{"compound": "tetragonal AgCoZr4", "space_group": "No. 123", "method": "DFT (PBEsol)", "density of states within about 0.2 eV of the Fermi level [states/eV per atom]": 0.695, "spin polarisation near the Fermi level [%]": -11.81, "shear modulus (Hill average) [GPa]": 46.20, "Young's modulus (Hill average) [GPa]": 123.0, "elastic constant C11 [GPa]": 194.2, "elastic constant C12 [GPa]": 78.28}
{"compound": "B1 ScP", "method": "DFT (PBEsol)", "density of states within about 0.2 eV of the Fermi level [states/eV per atom]": 0.133}
{"compound": "Sc6Al2CN", "space_group": "Fm-3m", "system": "+1.2% uniaxial strain along [111]", "method": "r²SCAN+rVV10", "density of states within about 0.2 eV of the Fermi level [states/eV per atom]": 0.316, "energy relative to the unstrained cell [meV/atom]": 1.630, "uniaxial stress, positive in tension [GPa]": 2.545}
{"compound": "EuGe2-type CaSi2", "space_group": "No. 164", "method": "DFT-LDA", "density of states within about 0.2 eV of the Fermi level [states/eV per atom]": 0.203, "mean Fermi velocity [10⁵ m/s]": 6.444}
{"compound": "TaZrMo2P4", "space_group": "Pmm2", "system": "on the lattice of TaNbMo2P4", "method": "HSE06 hybrid DFT", "density of states within about 0.2 eV of the Fermi level [states/eV per atom]": 0.245}
{"compound": "cubic AlLa", "space_group": "No. 221", "method": "r2SCAN meta-GGA", "density of states within about 0.2 eV of the Fermi level [states/eV per atom]": 0.297, "mean Fermi velocity [10⁵ m/s]": 5.380, "shear modulus (Hill average) [GPa]": 32.05, "Young's modulus (Hill average) [GPa]": 79.77, "elastic constant C11 [GPa]": 72.07, "elastic constant C12 [GPa]": 41.96}
{"compound": "hexagonal Rh3BaB2", "space_group": "No. 191", "system": "biaxial ε∥ = -2%, (0001) plane", "method": "PBEsol+SOC", "density of states within about 0.2 eV of the Fermi level [states/eV per atom]": 0.414}
{"compound": "tetragonal ordered Hf0.5Zr0.5N", "space_group": "No. 123", "method": "HSE06 hybrid DFT", "density of states within about 0.2 eV of the Fermi level [states/eV per atom]": 0.269, "mean Fermi velocity [10⁵ m/s]": 11.09}
{"compound": "orthorhombic TaHf3C2N2", "space_group": "No. 65", "system": "cell parameters taken from Hf3ZrC2N2", "method": "mBEEF", "density of states within about 0.2 eV of the Fermi level [states/eV per atom]": 0.282}
{"compound": "rhombohedral PtFe2Mn", "space_group": "No. 166", "method": "BEEF-vdW", "remark": "not the ground state", "density of states within about 0.2 eV of the Fermi level [states/eV per atom]": 0.786, "mean Fermi velocity [10⁵ m/s]": 3.464, "spin polarisation near the Fermi level [%]": -36.35, "largest spin moment on one atom [μB]": 3.189}
{"compound": "Ga2AlNSb2", "space_group": "I-4m2", "method": "OFR2", "density of states within about 0.2 eV of the Fermi level [states/eV per atom]": 0.361}
{"compound": "orthorhombic ordered ScSi0.5Ge0.5", "space_group": "No. 38", "system": "shear strain of +2.25% between the [010] and [001] directions", "method": "MS2", "density of states within about 0.2 eV of the Fermi level [states/eV per atom]": 0.478, "mean Fermi velocity [10⁵ m/s]": 4.697}
{"compound": "Zr3TiP2Se4", "space_group": "Pm", "method": "LDA (VWN)", "remark": "doubtful", "density of states within about 0.2 eV of the Fermi level [states/eV per atom]": 0.432}
{"compound": "monoclinic Ni3CoFe2", "space_group": "No. 10", "system": "cell parameters taken from Fe2CoPt3", "method": "r2SCAN meta-GGA", "density of states within about 0.2 eV of the Fermi level [states/eV per atom]": 0.684, "spin polarisation near the Fermi level [%]": -58.51, "largest spin moment on one atom [μB]": 3.291}
{"compound": "tetragonal ordered Ba2Mg0.5Cd0.5", "space_group": "No. 123", "method": "LAK", "density of states within about 0.2 eV of the Fermi level [states/eV per atom]": 0.986}
{"compound": "CoCu", "space_group": "Pm-3m", "method": "DFT (PBEsol)", "density of states within about 0.2 eV of the Fermi level [states/eV per atom]": 0.875, "mean Fermi velocity [10⁵ m/s]": 3.250, "spin polarisation near the Fermi level [%]": -69.00, "elastic constant C11 [GPa]": 195.6, "elastic constant C12 [GPa]": 198.5, "elastic constant C44 [GPa]": 168.3}
{"compound": "rock-salt GaTe", "space_group": "Fm-3m", "method": "rVV10", "density of states within about 0.2 eV of the Fermi level [states/eV per atom]": 0.464, "mean Fermi velocity [10⁵ m/s]": 10.07}
{"compound": "hexagonal Al3CuLa3Ge2", "space_group": "No. 189", "method": "HSE06 hybrid DFT", "density of states within about 0.2 eV of the Fermi level [states/eV per atom]": 0.416}
{"compound": "orthorhombic AlZn2LaGe", "space_group": "No. 44", "method": "v2-sregTM", "density of states within about 0.2 eV of the Fermi level [states/eV per atom]": 0.350}
{"compound": "tetragonal YBaTe2", "space_group": "No. 123", "method": "optB86b-vdW", "density of states within about 0.2 eV of the Fermi level [states/eV per atom]": 0.464, "mean Fermi velocity [10⁵ m/s]": 5.902}
{"compound": "trigonal Ga2NiRh3", "space_group": "No. 164", "method": "r2SCAN meta-GGA", "density of states within about 0.2 eV of the Fermi level [states/eV per atom]": 0.491, "spin polarisation near the Fermi level [%]": -61.04, "largest spin moment on one atom [μB]": 1.043}
{"compound": "rhombohedral Al5N3P2", "space_group": "No. 166", "method": "HSE06 hybrid DFT", "density of states within about 0.2 eV of the Fermi level [states/eV per atom]": 0.144}
{"compound": "orthorhombic PdGe2", "space_group": "No. 58", "method": "DFT-LDA", "density of states within about 0.2 eV of the Fermi level [states/eV per atom]": 0.353}
{"compound": "trigonal ordered SnSi1.5Ge0.5C2", "space_group": "No. 156", "system": "uniaxially strained by +0.5% along [11-20]", "method": "OFR2", "density of states within about 0.2 eV of the Fermi level [states/eV per atom]": 0.097}
{"compound": "rhombohedral ordered Ga0.5Al0.5P0.25Sb0.75", "space_group": "No. 160", "method": "r²SCAN+SOC", "density of states within about 0.2 eV of the Fermi level [states/eV per atom]": 0.024}
{"compound": "orthorhombic Pd2Mo", "space_group": "No. 71", "system": "cell parameters taken from TiPd2", "method": "HISS", "density of states within about 0.2 eV of the Fermi level [states/eV per atom]": 0.531, "mean Fermi velocity [10⁵ m/s]": 4.982}
{"compound": "tetragonal AlZnSc2", "space_group": "No. 123", "system": "biaxial ε∥ = +2%, (110) plane", "method": "AM05", "density of states within about 0.2 eV of the Fermi level [states/eV per atom]": 0.668, "mean Fermi velocity [10⁵ m/s]": 3.433}
{"compound": "V2AlC MAX phase", "space_group": "P63/mmc", "system": "-1% biaxial strain in the (11-20) plane", "method": "r2SCAN meta-GGA", "density of states within about 0.2 eV of the Fermi level [states/eV per atom]": 0.533, "energy relative to the unstrained cell [meV/atom]": 3.054, "mean in-plane stress, positive in tension [GPa]": -4.180}
{"compound": "bcc Mo", "system": "biaxial ε∥ = +0.8%, (111) plane", "measured": "Mo (Im-3m): product of resistivity and mean free path = 7.7 10⁻¹⁶ Ω m² (film, 295 K, by Fuchs' model, Fuchs-Sondheimer fit of resistivity against thickness); unstrained Mo (Im-3m): plasma energy = 7.5 eV", "method": "DFT-LDA", "density of states within about 0.2 eV of the Fermi level [states/eV per atom]": 0.626, "mean Fermi velocity [10⁵ m/s]": 8.069, "Drude plasma energy (mean over directions) [eV]": 8.977, "Drude plasma energy (in the basal plane) [eV]": 8.986, "Drude plasma energy (along c) [eV]": 8.958, "resistivity times mean free path, ρλ (mean over directions) [10⁻¹⁶ Ω m²]": 5.731}
{"compound": "trigonal Al3Cu2", "space_group": "No. 164", "method": "DFT-LDA", "density of states within about 0.2 eV of the Fermi level [states/eV per atom]": 0.240}
{"compound": "tetragonal CuCaBa", "space_group": "No. 129", "system": "cell parameters taken from BaCaZn", "method": "DFT (PBEsol)", "density of states within about 0.2 eV of the Fermi level [states/eV per atom]": 0.983, "Drude plasma energy (mean over directions) [eV]": 3.417, "Drude plasma energy (in the basal plane) [eV]": 3.486, "Drude plasma energy (along c) [eV]": 3.273, "resistivity times mean free path, ρλ (mean over directions) [10⁻¹⁶ Ω m²]": 17.93, "resistivity times mean free path, ρλ (in the basal plane) [10⁻¹⁶ Ω m²]": 16.67}
{"compound": "Ti4ZrN4", "space_group": "I4/m", "system": "-3% biaxial strain in the (001) plane", "method": "rev-vdW-DF2", "remark": "doubtful: the average over energy may be far from the value at the Fermi level itself, and can even change the other way", "density of states within about 0.2 eV of the Fermi level [states/eV per atom]": 0.497}